First-principles data

full-Heusler GaHfPd2
functional: GGA-PBEsol
volume: 15.9 Å³/atom

tetragonal bismuth oxyiodide (space group P4/nmm, no. 129)
functional: rVV10
remark: without LO-TO splitting
top optical phonon: 411 cm-1

akimotoite (MgSiO3) (space group R-3)
functional: MS2
isotropic shear modulus: 134 GPa
isotropic Young's modulus: 331 GPa
isotropic Poisson's ratio: 0.238
elastic constant C11: 462 GPa
elastic constant C12: 149 GPa
elastic constant C13: 81.6 GPa
experimental value: shear modulus = 132 GPa (akimotoite), Poisson's ratio = 0.24 (akimotoite), C11 = 472 GPa (ilmenite structure, 298 K), C12 = 168 GPa (ilmenite structure, 298 K), C13 = 70 GPa (ilmenite structure, 298 K); MgSiO3 (phase not stated): Young's modulus = 90 GPa (ceramic)

chalcopyrite CuGaS2 (space group I-42d)
functional: r²SCAN+rVV10
volume: 18.4 Å³/atom
experimental value: volume = 18.75 Å³/atom (diffraction)

orthorhombic CdEuGeSe4 (space group Ama2, no. 40)
functional: r²SCAN+D4
energy of formation: -1.04 eV/atom

hexagonal sodium antimonide (space group P6_3/mmc, no. 194)
functional: r²SCAN
energy of formation: -0.58 eV/atom
experimental value: formation enthalpy = -219.5 kJ/mol (298 K)

HoCoO3 (space group Pnma)
functional: GGA-PBEsol
lattice constant a: 5.431 Å
lattice constant b: 7.272 Å
lattice constant c: 5.037 Å
experimental value: a = 5.416, b = 7.375, c = 5.144 Å (diffraction, on the paper's own axes)

cubic strontium germanate, structure relaxed at the r²SCAN level
functional: AFQMC, under hydrostatic pressure
remark: in a supercell of 10 atoms, carried to the infinite crystal by the RPA
bulk modulus: 205 GPa
experimental value: bulk modulus = 203 GPa (powder, synchrotron X-ray diffraction at 22-55 GPa)

AlB2-type hafnium diboride (space group P6/mmm, no. 191)
functional: AM05
energy of formation: -1.09 eV/atom
experimental value: formation enthalpy = -1.16 eV/atom (298 K)

sperrylite (platinum diarsenide)
functional: r²SCANh
bulk modulus: 160 GPa
experimental value: bulk modulus = 224 GPa (cubic pyrite, powder, synchrotron X-ray diffraction in diamond anvil cell)

monoclinic SnGa4Se7 (space group Pc, no. 7), structure from r2SCAN with the rVV10 vdW correction
functional: B3LYP
calculated least direct gap: 3.00 eV
experimental value: band gap = 2.55 eV (monoclinic, single crystal)

L12 Cu3Au (space group Pm-3m)
functional: r²SCAN+rVV10
cohesive energy: 4.09 eV per atom